C5Pb9Si2 in Pm, monoclinic / GGA-PBEsol / volume: 21.9 Å³/atom
B1 CdS / PBE+D3 / volume: 20.4 Å³/atom; vs experiment: CdS (F-43m): volume = 24.81 Å³/atom (diffraction)